The (110) surface of K2CuO2 (I4/mmm) (10.9 Å film) was studied in GGA-PBEsol, where its surface formation energy equals 0.21 J/m2.
Within HSE, a platinum atom occupying a silver lattice site in AgAuLa6 (C2/m, monoclinic) (1 out of 4) is found to have a ΔE_sub of -1.95 eV.
Within r2SCAN+D4, a bromine atom occupying a sulfur lattice site (next to 3 Cd and 1 Mg) in CdMgSSe (Pm, monoclinic) (1 out of 8) is found to have a calculated widest band gap in the vicinity of the Fermi level of 1.992 eV and a calculated occupied-unoccupied gap of 0.000 eV.
Within SevenNet-0+D3(BJ) (machine-learned potential), neutral interstitial sulfur in AsLaSSr (R3m, rhombohedral) (vs. pure elements, 28 atoms/cell) is found to have a defect formation energy of -0.08 eV.
The (100) surface of Hf3CoGe2 (Pnma) (10.5 Å film) was studied in r²SCAN, where its work function equals 4.17 eV.
A bismuth atom occupying a zirconium lattice site in C3N3Nb2Zr4 (C2/m, monoclinic) (1 out of 12) was studied in r2SCAN+SOC (remark: doubtful: it includes the strain energy of another functional's geometry), where its ΔE_sub equals 8.15 eV.
Within r2SCAN+rVV10, a neutral tellurium monovacancy (site 2 of 2) in Cd2S5Te2Zn5 (R3m, rhombohedral) (42-atom supercell) is found to have a calculated widest band gap in the vicinity of the Fermi level of 0.486 eV and a calculated occupied-unoccupied gap of 0.486 eV.
GaScY (P4/nmm, tetragonal) was studied in r2SCAN+SOC, where its density of states within about 0.4 eV of the Fermi energy equals 1.071 states/eV per atom.
Within MACE-MPA-0+D3(BJ) (machine-learned potential), a (100)-oriented AlInO3 surface (Pnma, orthorhombic) (10.5 Å thin film) is found to have a surface formation energy of 1.75 J/m2.
a (10-11)-oriented Ag4In surface (R-3m, rhombohedral) (10.3 Å thin film) was studied in DFT-LDA, where its calculated band gap equals 0.00 eV.
Within r²SCAN, a neutral aluminum monovacancy in AlCaCuZn (R3m, rhombohedral) (32-atom supercell) is found to have a mean outward relaxation of the nearest neighbours around the defect of -0.064 Å and a largest displacement of a host atom of 0.148 Å.
A germanium atom occupying a bismuth lattice site (next to 1 Bi and 3 Pd) in Bi8Pd3Pt (R-3, rhombohedral) (1 out of 16) was studied in r2SCAN+SOC (remark: doubtful: it includes the strain energy of another functional's geometry), where its ΔE_sub equals 0.44 eV.
Cr2Mn (P-3m1, trigonal) was studied in HSE, where its calculated band gap equals 0.00 eV.
A neutral H interstitial in In5GaN6 (P2) (24-atom cell, from the pure elements) was studied in GGA-PBEsol (remark: doubtful: it relaxed to a cell whose proportions differ from the given one's by over 8%), where its defect formation energy equals 0.80 eV.
Sc2ZrAl6 (P6/mmm) was studied in optPBE-vdW, where its density of states within about 0.4 eV of the Fermi energy equals 0.388 states/eV per atom.
A chromium atom occupying a palladium lattice site in F6PbPd (R-3m, rhombohedral) (1 out of 4) was studied in GGA-PBEsol, where its calculated occupied-unoccupied gap equals 0.000 eV.
Within HSE, the (010) surface of TcP3 (Pnma) (4.6 Å film) is found to have an E_vac − E_CBM of 3.96 eV.
Within GGA-PBEsol, the (0001) surface of V4Mo (R-3m) (13.0 Å film) is found to have a surface formation energy of 3.26 J/m2.
Within r2SCAN+SOC, a neutral germanium monovacancy in BaGe2Mg4Si (P4/mmm, tetragonal) (32-atom supercell) is found to have a density of states within about 0.4 eV of the Fermi energy of 0.143 states/eV per atom.
Within r²SCAN, a selenium atom occupying an oxygen lattice site in cubic MgO2 (1 out of 32) is found to have a lattice constant a of 4.896 Å, a d_avg (doped site to nearest atom) of 1.811 Å and a per-atom volume change ΔV/V0 of 3.911 %.
Within HSE12s, O7PbTi3 (P21/m, monoclinic) is found to have a calculated widest band gap in the vicinity of the Fermi level of 3.463 eV and a calculated occupied-unoccupied gap of 3.463 eV.
Within HSEsol, a (010)-oriented AgCa6Ga5 surface (Cmmm, orthorhombic) (23.0 Å thin film) (remark: doubtful: it includes the strain energy of another functional's geometry) is found to have a surface formation energy of 0.82 J/m2.
A neutral nitrogen monovacancy (site 1 of 3) in CaN4Sr2W (Pmn21, orthorhombic) (32-atom supercell) was studied in r²SCAN, where its total spin moment per cell equals 1 μB.
Ca9In3O2 (P-3m1, trigonal) was studied in GGA-PBEsol, where its density of states within about 0.4 eV of the Fermi energy equals 0.698 states/eV per atom.
Within GGA-PBEsol, As2In3P (I-4m2, tetragonal) is found to have a minimum optical phonon frequency ω_min at the Γ point (imaginary modes negative) of 48.91 cm-1.
A tellurium atom occupying an arsenic lattice site (site 1 of 2) in Al7As2P5 (R3m, rhombohedral) (1 out of 8) was studied in r²SCAN, where its ΔE_sub equals 1.47 eV.
Within DFT-LDA, a neutral aluminum-on-cobalt antisite defect (6-fold site) in Al5Co2 (P63/mmc, hexagonal) (Co-rich environment, 28 atoms per supercell) (remark: doubtful: it includes the strain energy of another functional's geometry) is found to have a defect formation energy of 4.54 eV.
AsCsKMg2Sb (Imm2, orthorhombic) was studied in BEEF-vdW, where its volume per atom equals 33.7 Å³ per atom.
A (111) film of CeO2 (about 9 Å thick) was studied in HISS, where its E_vac − E_CBM equals 3.59 eV.
Within rev-vdW-DF2, an arsenic atom occupying a tellurium lattice site in In2SeTe (P-6m2, hexagonal) (12.5% As doping) (remark: doubtful) is found to have a total spin moment per cell of 0.226 μB and a maximum local spin moment of 0.015 μB.
A neutral indium monovacancy (next to 2 In and 10 Ti) in In3Ti5 (Cmmm, orthorhombic) (32-atom supercell) was studied in r²SCAN, where its mean outward relaxation of the nearest neighbours around the defect equals -0.035 Å and its largest displacement of a host atom equals 0.225 Å.
Within r²SCAN, GaP (P42/mnm, tetragonal) is found to have a volume per atom of 21.3 Å³ per atom. In experiments on GaP (F-43m), the volume is 20.24 Å³/atom (diffraction).